DFT results

compound & symmetry & system & functional & remark & result & experimental value \\
\hline
InAlO$_{3}$ & #155 & - & mBJ & - & calculated band gap 4.33 eV & - \\
ZnSnPAs & #24 & - & GGA-PBE & - & volume 24.7 Å³/atom & - \\
Rb$_{2}$Ni$_{2}$V$_{4}$O$_{13}$ & #12 & - & PBE+U & - & energy of formation -2.12 eV/atom & - \\
PtPdNi2Ge4 & Pm & -2.4% biaxial strain in the (001) plane & MACE-MPA-0 (machine-learned potential) & - & volume 14.9 Å³/atom & - \\
AlGaAs2 & Cm & - & r²SCAN & doubtful: it includes the strain energy of another functional's geometry & energy relative to the Pm order -0.131 meV/atom & - \\
fluorite-type tin(IV) oxide & #225 & - & r²SCAN & - & density 7.648 g/cm³ & SnO2 (tetragonal, P42/mnm): density 6.9 g/cm³ \\
Y$_{2}$ReO$_{5}$ & #85 & - & HSE & - & calculated smallest direct gap 1.976 eV & - \\
Mo$_{3}$Fe$_{3}$In$_{2}$ & #166 & - & MACE-MPA-0 (machine-learned potential) & - & volume 15.2 Å³/atom & - \\
W$_{2}$AlN & #194 & - & PBEsol+SOC & - & density of states at the Fermi level 0.464 states/eV per atom & - \\
NiO (nickelous oxide) & #131 & ε_[100] = +1%, uniaxial & rigid-ion Morse (force field) & - & energy relative to the unstrained cell 0.953 meV/atom; uniaxial stress, positive in tension 2.563 GPa & - \\
Si3CO8 & C2 & +0.75% biaxial strain in the (001) plane & GLLB-SC & - & mean electron mass 0.56 m_e & - \\
Ag2S & Cmcm & -1.6% biaxial strain in the (001) plane & GGA-PBEsol & - & calculated band gap 1.03 eV & unstrained Ag2S (P21/c): band gap 0.92 eV (powder, diffuse reflectance spectroscopy) \\
HMnO$_{2}$ & #14 & ε_[100] = -1.5%, uniaxial & PET-OMat-S (machine-learned potential) & - & energy relative to the unstrained cell 1.083 meV/atom; uniaxial stress, positive in tension -2.470 GPa & - \\
In$_{3}$Al$_{2}$P$_{5}$ & #119 & -2% equibiaxial strain in (001) & r²SCAN+D4 & - & hole mass (harmonic mean over directions) 0.276 m_e & - \\
6H-carborundum & #186 & starting from the P63mc structure & PET-OMAD-S (machine-learned potential) & - & elastic constant C44 150.6 GPa & C44 168 GPa (6H, 70 to 300 K) \\
WGe$_{2}$SiO$_{8}$ & #35 & - & r²SCAN & - & volume 9.5 Å³/atom & - \\
LuTlTe$_{2}$ & #140 & - & PET-MAD-S 1.6 (machine-learned potential) & doubtful: the cell is unstable against strain in DFT & elastic constant C11 26.09 GPa; elastic constant C12 7.84 GPa; elastic constant C13 12.91 GPa; elastic constant C33 59.66 GPa; elastic constant C44 -5.55 GPa & - \\
CdCl2-type nickelous chloride & - & - & HSE & - & calculated band gap 4.03 eV & band gap 4.7 eV (single crystal, 100 K, photoconductivity) \\
4H-germanium carbide & #186 & -2% equibiaxial strain in (0001) & MACE-MPA-0 (machine-learned potential) & without LO-TO splitting & top optical phonon 703 cm-1 & - \\
Ge$_{4}$SSe$_{2}$Te & #6 & ε_[010] = -2%, uniaxial & rev-vdW-DF2 & - & lattice constant a 4.538 Å; lattice constant b 3.844 Å; lattice constant c 11.09 Å; density 5.218 g/cm³; mean distance to the nearest neighbour 2.554 Å; shortest distance from Se to its first shell of neighbours 2.581 Å & - \\
V$_{2}$ReRu & #225 & - & PET-OMat-S (machine-learned potential) & - & lowest optical phonon at the zone centre (negative if imaginary) 146.5 cm⁻¹ & - \\
Zr$_{4}$Ti$_{2}$NbN$_{7}$ & #166 & -0.5% equibiaxial strain in (0001) & MACE-MPA-0 (machine-learned potential) & - & energy relative to the unstrained cell 0.675 meV/atom; mean in-plane stress, positive in tension -1.928 GPa & - \\
Na$_{2}$TaNbO$_{6}$ & #146 & ε_[0001] = -0.5%, uniaxial & PET-OMAD-S (machine-learned potential) & - & energy relative to the unstrained cell 0.145 meV/atom; uniaxial stress, positive in tension -0.809 GPa & - \\
pyrite-type SiO2 & Pa-3 & at 8 GPa & PET-OMat-S (machine-learned potential) & - & volume 7.4 Å³/atom & SiO2 (P3121) at ambient pressure: volume 12.58 Å³/atom (diffraction) \\